[r²SCAN] SrPt2AuGa2 [Cmmm, orthorhombic]: magnetic moment = 0.0 Bohr magnetons per atom
[r²SCAN] TiMnRh2 [Fm-3m, cubic], nonmagnetic calculation: density = 9.43 g/cm^3, cohesive energy of the solid = 4.70 eV/atom, D(EF) = 3.375 per eV per atom
[r²SCAN] Li4Ni3GaGe2 [R3m]: mean atomic volume = 12 Å³/atom
[r²SCAN+U] Mn2CrO6 [P21/c]: density = 5.10 g/cm^3
[HSE] high-temperature cubic potassium perchlorate: calculated min. direct gap = 7.14 eV; vs measured: KClO4 (Pnma): band gap = 6.0 eV (approximate value)
[HSE] LaBiF6 [P-6m2, hexagonal]: calculated min. direct gap = 7.13 eV
[r²SCAN] Co3BeP2 [P212121]: density = 6.99 g/cm^3, formation energy ΔEcp relative to the most competing phases = 105 meV/atom, cohesive energy of the solid = 4.47 eV/atom, D(EF) = 0.17 per eV per atom
[r²SCAN] L12 scandium trialuminide: mean atomic volume = 17 Å³/atom
[r²SCAN] KNi3BiS2 [R-3m, rhombohedral]: magnetic moment = 0.0 Bohr magnetons per atom
[PET-MAD corrected by r²SCAN] TlVWO6 [Ima2, orthorhombic], temperature: 1200: linear thermal expansivity α averaged over 300–1200 K in molecular dynamics with a DFT-corrected ML force field = 8.2 ppm/K, abs(mean αL) over 300–1200 K = 8.2 ppm/K
[r²SCAN] La2MgP2 [I4/mmm, tetragonal]: density = 4.28 g/cm^3, cohesive energy of the solid = 4.59 eV/atom, D(EF) = 0.26 per eV per atom
[r²SCAN] RbB6 [Pm-3m]: rigidity modulus = 119.1 GPa, Young's modulus = 278 GPa
[r²SCAN+U] manganese orthotitanate [I-42d, tetragonal]: magnetic moment = 0.0 Bohr magnetons per atom; vs measured: Mn2TiO4 (spinel, Fd-3m): saturation moment per atom = 0.071 μB (4.2 K, saturation)
[PBE+U] MnFeO3 [C2, monoclinic]: formation energy per atom = -1.8 eV/atom
[r²SCAN+rVV10] ReNF4 [P1, triclinic]: density = 5.21 g/cm^3, formation energy ΔEcp relative to the most competing phases = 112 meV/atom, cohesive energy of the solid = 4.50 eV/atom
[GGA-PBE] TlLuSe2 [R-3m]: mean atomic volume = 29 Å³/atom
[r²SCAN] K2Ba4W2O11 [P1, triclinic]: formation energy per atom = -2.7 eV/atom
[r²SCAN] Ca2YF7 [P-1, triclinic]: magnetic moment = 0.0 Bohr magnetons per atom
[r²SCAN+rVV10] Cu2TcCl6 [R-3]: mean atomic volume = 21 Å³/atom
[G0W0 from r²SCAN] Li2MgSiSe4 [I-4], start: r²SCAN: lowest direct QP gap from one-shot GW starting from r2SCAN = 4.84 eV, lowest direct bandgap relative to the fundamental bandgap (one-shot GW from r2SCAN) = 0.02 eV
[r²SCAN] BaBeTiO4 [Cm, monoclinic]: mean atomic volume = 15 Å³/atom
[r²SCAN] Rb2TcOF4 [Cmc2_1, orthorhombic]: magnetic moment = 0.0 Bohr magnetons per atom
[HSE] LiBeAs [P4/nmm, tetragonal]: formation energy per atom = -0.6 eV/atom
[r²SCAN] LuW5B4 [Pmmm, orthorhombic]: formation energy per atom = -0.4 eV/atom
[r²SCAN] Fe3Ge [Fm-3m]: mean atomic volume = 12 Å³/atom; vs measured: Fe3Ge (P63/mmc): volume = 12.21 Å³/atom (diffraction)
[r²SCAN] YTa3Os2 [P4/mmm]: formation energy per atom = -0.3 eV/atom
[r²SCAN+U] Cs2PaUO6 [Fm-3m, cubic]: mean atomic volume = 17 Å³/atom
[HSE] Cs2PdC2 [P-3m1]: calculated band gap Eg = 2.6 eV
[r²SCAN] Zr2W3B14 [P-6m2, hexagonal]: density = 8.60 g/cm^3, cohesive energy of the solid = 6.88 eV/atom, D(EF) = 0.172 per eV per atom
[GGA-PBE] Li8CuO4(O2)3 [P4/mmm, tetragonal]: density = 2.16 g/cm^3, formation energy ΔEcp relative to the most competing phases = 176 meV/atom, cohesive energy of the solid = 3.62 eV/atom, D(EF) = 0.21 per eV per atom
[GW (G0W0 from r²SCAN)] PdSc2O2S2 [C2/m, monoclinic]: calculated band gap Eg = 1.8 eV
[r²SCAN] CsCuBr2 [I-42d]: calculated band gap Eg = 1.7 eV